Simulation summary

PBE gives SrPbTi₂O₆ (space group Fm3̄m) (remark: doubtful) a hole effective mass (harmonic mean over directions) of 1.423 m0.

PET-MAD-S 1.6 (machine-learned potential) gives Hf5C2N3 (space group I4/mmm) a volume of 12.0 Å3/atom.

LDA gives a two-dimensional crystal of Janus PtSSe (3 ML) (remark: doubtful) an electronic density of states near the Fermi level (within about 0.2 eV) of 0.170 states/eV per atom.

PBE gives the (111) surface of Mo (space group Im-3m) (6.4 Å film) a mean NN distance of 2.618 Å, a slab thickness between the outermost nuclei of 5.063 Å and a minimum atomic pair distance r_min of 2.531 Å.

PBE gives the (100) surface plane of CaMnSi (space group P4/nmm) (7.9 Å thick film) a γ_surf of 1.15 J/m2.

PBE+D3(BJ) predicts that a two-dimensional crystal of Bi₂BrI₅ (space group Cm) (2 ML) (remark: doubtful) has a VBM depth below vacuum of 6.48 eV.

LDA predicts that the (110) surface plane of NbN (space group I4₁md) (17.5 Å thick film) has a CBM depth below vacuum of 2.67 eV.

PET-OMat-S (machine-learned potential) predicts that TaNb₅C₂N₄ (space group Cm) has a bulk modulus B0 of 279 GPa.

WC gives the (112̄0) surface plane of Mg₂SSe (space group R3̄m) (9.4 Å thick film) (remark: doubtful: it includes the strain energy of another functional's geometry) a γ_surf of 0.92 J/m2.

MS2 gives the (110) surface plane of rocksalt LiCl (space group Fm3̄m) (5.4 Å thick film) a VBM depth below vacuum of 6.58 eV.

PBEsol gives the point defect Bi_Mg (site 1 of 4) in Mg₇ZnS₈ (space group Cmmm) (on 1 of 21 sublattice sites) a substitution energy of 4.03 eV.

PET-OMat-S+D3(BJ) (machine-learned potential) predicts that the neutral point defect V_P in Ga₅P₂As₃ (space group Cm) (30-atom supercell, referenced to the pure elements) has an energy of formation of 3.11 eV.

PBEsol gives Si₄GeC₃ (space group P3m1) an electronic density of states near the Fermi level (within about 0.4 eV) of 0.223 states/eV per atom.

PBE+D3(BJ) predicts that a two-dimensional crystal of Hf₂ZrS₂Se₄ (space group Cm) (2 ML) has a mean NN distance of 2.596 Å, a vertical distance between the top and bottom atoms of 9.218 Å and a mean interlayer distance of 6.003 Å.

PBEsol gives the (001) surface plane of YNbO₄ (space group P2/c) (10.5 Å thick film) a VBM depth below vacuum of 7.22 eV.

PBEsol gives a two-dimensional crystal of In₃GaSeS₃ a mean NN distance of 2.464 Å, a vertical distance between the top and bottom atoms of 5.230 Å, an a-axis length of 7.606 Å, a cell length b of 13.20 Å, a mean bond length at the Se site for 3-fold coordination of 2.575 Å and a mean bond length at the S site for 3-fold coordination of 2.480 Å.

r2SCAN predicts that 6H-Ba₄Ta₂O₉ (space group P6₃/m) has a formation energy of -3.23 eV per atom.

rVV10 gives Sn₂GeSb₆S₃Te₉ (space group Cm) a volume of 31.7 Å3/atom.

PBE predicts that the (010) surface plane of Zr₃WRu₂Si₃ (space group Amm2) (11.9 Å thick film) has a γ_surf of 2.47 J/m2.

PBE gives orthorhombic PtSi a volume of 15.3 Å3/atom. In experiments on it, the volume is 14.79 Å³/atom (diffraction).

PBEsol predicts that a sheet of WPCl (remark: doubtful) has a CBM depth below vacuum of 5.57 eV.

PBEsol gives the (001) surface plane of MnS₂ (space group Pa3̄) (10.9 Å thick film) a total magnetic moment per atom of 0.63 μB per atom.

MACE-MPA-0 (machine-learned potential) predicts that GaAlIn₂O₆ (space group Cm) has a volume of 12.0 Å3/atom.

r2SCAN predicts that the (112̄0) surface plane of CdHgSSe (space group R3m) (8.6 Å thick film) has a CBM depth below vacuum of 4.52 eV.

PBEsol predicts that the (100) surface plane of Cd₂Al₅ (space group I4/mmm) (5.9 Å thick film) (remark: doubtful) has an electronic density of states near the Fermi level (within about 0.2 eV) of 0.384 states/eV per atom.

HSE06@PBE gives the (001) surface plane of CaMoO₄ (space group I4₁/a) (13.8 Å thick film) a VBM depth below vacuum of 8.50 eV.

PBE gives Si substituting for Ag in Ag (space group Fm-3m) (1 in 27) (remark: doubtful) an electronic density of states near the Fermi level (within about 0.4 eV) of 0.269 states/eV per atom.

r2SCAN gives TiRe2 (space group P63/mmc) an electronic density of states near the Fermi level (within about 0.4 eV) of 1.024 states/eV per atom.

PBE gives Ta₂W₂CN₃ (space group Fmm2) a mean bond length at the C site for 6-fold coordination of 2.217 Å.

LDA gives Fe₂Ni₂Tl₂TeS₃ (space group C2) (remark: not the ground state; doubtful: it includes the strain energy of another functional's geometry) a ΔE_mix vs. I4̄m2 FeNiTlS₂ and I4̄m2 FeNiTlTe₂ of 2.756 meV per atom.

PBE gives the point defect Cl_S (site 1 of 3) in Mo₂S₃Se (space group P3̄m1) (on 1 of 18 sublattice sites) a computed electronic gap between occupied and empty levels of 0.000 eV.

PBE gives the (100) surface plane of LaPd₂Ge₂ (space group I4/mmm) (8.8 Å thick film) a γ_surf of 1.11 J/m2.